Simulation summary

Formula; Space group; System; expt.; Theory; Remark; Result
tetragonal ordered Pd₅In₀.₅Ga₀.₅As; No. 123; -; -; r2SCAN meta-GGA; -; "shear modulus 61 GPa; Young's modulus 164 GPa"
InGaAsP; R3m; -; -; r2SCAN meta-GGA; -; magnetic moment per atom 0.00 Bohr magnetons per atom
tetragonal RuIrGa₃(1 0 7); No. 107; -; -; r2SCAN meta-GGA; -; surface energy per unit area 1.49 J/m^2
monoclinic strontium aluminate; No. 4; -; optical gap = 6.5 eV (onset of fundamental absorption in VUV spectra); DD-r2SCANH with spin-orbit coupling; -; computed VBM–CBM gap 8.01 eV
orthorhombic CaPbGeO₄(1 0 0); No. 62; -; -; DFT (PBEsol); -; surface energy per unit area 0.35 J/m^2
tetragonal ZrVBi; No. 139; -; -; r2SCAN+rVV10; -; cell volume per atom 21.6 Å³ per atom
tetragonal magnesium bismuthate; No. 87; -; -; r2SCAN meta-GGA; with most of the surface rearranged; "area-weighted mean surface energy from the Wulff construction 0.68 J/m^2; Wulff area fraction of the main facet family 32 %; flatness of the equilibrium crystal shape 1; elongation of the equilibrium morphology 1.63; equilibrium morphology sphericity 0.91; formation energy ΔEf for a 5 nm crystallite -1.215 eV atom⁻¹"
Ag₇PSe₆ argyrodite; -; -; -; HSE06 hybrid DFT; -; "computed min. direct gap 1.36 eV; computed band gap including spin-orbit coupling 1.30 eV"
monoclinic KAgY₂F₈; No. 11; -; -; r2SCAN meta-GGA; -; magnetic moment per atom 0.00 Bohr magnetons per atom
orthorhombic Ba₂Ta₂O₇(1 0 0); No. 71; -; -; r2SCAN meta-GGA; -; surface energy per unit area 0.84 J/m^2
triclinic ordered Cd₀.₂₅Zn₀.₇₅InGeN₃; No. 1; -; -; r2SCAN meta-GGA; -; computed VBM–CBM gap 1.10 eV
orthorhombic FeHf₂N₄; No. 63; -; -; r2SCAN meta-GGA; -; magnetic moment per atom 0.00 Bohr magnetons per atom
Ca15Eu(O2)16; C2; -; -; r2SCAN meta-GGA; -; "density ρ 3.53 g/cm3; ΔE vs. competing phases 85 meV atom⁻¹; cohesive energy per atom 4.70 eV atom⁻¹"
trirutile magnesium tantalate; -; -; volume = 11.38 Å³/atom (diffraction); r2SCAN meta-GGA; -; cell volume per atom 11.4 Å³ per atom
orthorhombic Hg₂AlBr₅; No. 20; -; -; HSEsol; -; computed VBM–CBM gap 3.65 eV
Ag3Au8; C2/m; (31-2) surface; -; r2SCAN meta-GGA; -; vacuum work function 4.94 eV
MgZnO2; R-3m; -; MgZnO2 (alloy, P63mc): band gap = 4.5 eV (film); HSE06 hybrid DFT; -; "computed min. direct gap 4.83 eV; density ρ 5.31 g/cm3; ΔE vs. competing phases 64 meV atom⁻¹"
triclinic HfTa₇O₂₀; No. 1; -; -; r2SCAN meta-GGA; the magnetic order is undecided; magnetic moment per atom 0.04 Bohr magnetons per atom
Hf2TiO6; P212121; (120) surface; -; r2SCAN meta-GGA; perhaps lowered by a distortion; surface energy per unit area 1.00 J/m^2
rhombohedral Co₁₈Ni₁₄IrCu₇; No. 160; -; -; r2SCAN meta-GGA; the magnetic order is undecided; magnetic moment per atom 1.07 Bohr magnetons per atom
Co3Mn4O14; P42/mnm; -; -; r2SCAN+U+rVV10; -; heat of formation -1.41 eV atom⁻¹
Ag4Cd2Al3; R-3m; -; -; DFT (PBEsol); -; B0 97 GPa
cubic Li₃LaN₂; No. 206; -; -; r2SCAN meta-GGA; -; B0 71 GPa
hexagonal Th₂Fe₂I; No. 194; -; -; r2SCAN meta-GGA; -; "density ρ 8.85 g/cm3; ΔE vs. competing phases 26 meV atom⁻¹; cohesive energy per atom 4.86 eV atom⁻¹; DOS at EF 0.45 per eV per atom"
trigonal CaP₂O₆N₂H₆; No. 147; -; -; r2SCAN+rVV10; -; magnetic moment per atom 0.00 Bohr magnetons per atom
Na2LiBiO4; P2/c; -; -; r2SCAN+rVV10; -; heat of formation -1.62 eV atom⁻¹
orthorhombic Ni₃GaSi₅; No. 44; Hᵢ; -; r2SCAN meta-GGA; -; "E_bind (single H interstitial) -1.56 eV; relaxation volume of one H interstitial 4.7 Å3; difference in total cell magnetic moment (with minus without one interstitial H atom) 0.00 Bohr magnetons"
monoclinic Cu₂Ta₄O₁₁; No. 15; -; -; r2SCAN+U; -; "density ρ 8.16 g/cm3; ΔE vs. competing phases 21 meV atom⁻¹"
cerussite (lead carbonate); -; -; formation enthalpy = -699.1 kJ/mol (orthorhombic, 298 K); r2SCAN meta-GGA; -; heat of formation -1.49 eV atom⁻¹
hexagonal BiZr₃N₂; No. 194; -; -; r2SCAN meta-GGA; -; B0 163 GPa
monoclinic RbNa₂Li₉Si₁₂O₃₀; No. 12; -; -; r2SCAN+rVV10; -; Wulff area fraction of the main facet family 64 %
tetragonal PbTcO₃; No. 140; -; -; r2SCAN meta-GGA; -; "density ρ 9.29 g/cm3; ΔE vs. competing phases 14 meV atom⁻¹; cohesive energy per atom 5.02 eV atom⁻¹"